{"compound": "parascandolaite (KMgF3)", "system": "+0.8% biaxial strain in the (001) plane", "method": "PET-OMAD-S (machine-learned potential)", "directionally averaged lattice thermal conductivity κL at room temperature [W/m·K]": 5.267, "basal-plane (⊥ c) lattice thermal conductivity at room temperature [W/m·K]": 5.187, "phonon thermal conductivity along the c-axis at room temperature [W/m·K]": 5.426, "average κL at room temperature (isotopically pure) [W/m·K]": 5.312, "experiment": "unstrained KMgF3 (Pm-3m): thermal conductivity 10 W/(m K) (295 K)"}
{"compound": "MgZnTe2", "space_group": "P-4m2", "system": "-1.5% biaxial strain in the (001) plane", "method": "PBEsol", "a-axis length [angstrom]": 4.332, "lattice parameter c [angstrom]": 6.427, "density [g/cm3]": 4.749, "nearest-neighbor distance averaged over all atoms [angstrom]": 2.667, "minimum first-shell coordination distance d_min of Mg [angstrom]": 2.760, "longest Mg–neighbour distance in the first coordination sphere [angstrom]": 2.760}
{"compound": "zinc-blende SiGe", "system": "-0.5% biaxial strain in the (001) plane", "method": "HSE06", "computed band gap [eV]": 1.07, "experiment": "Si0.5Ge0.5 (alloy, amorphous): optical gap 1.43 eV (film, hydrogenated a-Si,Ge:H, about 50 at.% Ge, magnetron sputtered, Tauc plot)"}
{"compound": "RbO3Cl", "space_group": "R3m", "method": "PBEsol", "remark": "without LO-TO splitting", "top zone-centre optical mode [cm^-1]": 898}
{"compound": "cubic KTaO3", "system": "-0.75% biaxial strain in the (001) plane", "method": "rev-vdW-DF2", "computed minimum direct band gap [eV]": 2.901, "experiment": "unstrained KTaO3 (Pm-3m): smallest direct gap 4.15 eV (295 K, spectroscopic ellipsometry)"}
{"compound": "zinc-blende ZnS", "system": "+1.2% biaxial strain in the (001) plane", "method": "LDA", "computed minimum direct band gap [eV]": 1.954, "experiment": "unstrained ZnS (zincblende, F-43m): band gap 3.8 eV (direct)"}
{"compound": "GaAlN2", "space_group": "No. 156", "method": "revTPSS", "conduction-band effective mass [m_e]": 0.22}
{"compound": "wurtzite BP", "space_group": "P63mc", "method": "SCAN", "computed band gap [eV]": 1.25, "experiment": "BP (zinc blende, F-43m): band gap 2.0 eV"}
{"compound": "KLiTe", "space_group": "P4/nmm", "system": "+1% uniaxial strain along [001]", "method": "PBEsol", "min. optical phonon freq. at Γ (imag. as negative) [cm^-1]": 67.86, "directionally averaged lattice thermal conductivity κL at room temperature [W/m·K]": 2.274, "basal-plane (⊥ c) lattice thermal conductivity at room temperature [W/m·K]": 2.721, "phonon thermal conductivity along the c-axis at room temperature [W/m·K]": 1.380, "average κL at room temperature (isotopically pure) [W/m·K]": 2.363}
{"compound": "Ta2MoCN2", "space_group": "No. 38", "method": "PET-OMat-S (machine-learned potential)", "remark": "without LO-TO splitting", "top zone-centre optical mode [cm^-1]": 735}
{"compound": "GeSiC2", "space_group": "No. 160", "system": "-3.6% biaxial strain in the (11-20) plane", "method": "PBEsol", "speed of sound (shear waves, polycrystal) [km/s]": 5.655, "Debye temperature from elastic wave velocities [K]": 842.2}
{"compound": "β-Sn", "space_group": "I41/amd", "method": "PBEsol", "phonon resistivity ρph perpendicular to c at room temperature [μΩ·cm]": 8.638, "phonon contribution to the c-axis resistivity at room temperature [μΩ·cm]": 14.05, "e-ph coupling constant": 0.786, "electron mean free path at room temperature [nm]": 9.091, "experiment": "resistivity 9.9 μΩ cm (tetragonal, single crystal, in the basal plane, 293 K), resistivity 13.08 μΩ cm (along c, 273 K), electron–phonon coupling constant 0.72 (tunnelling)"}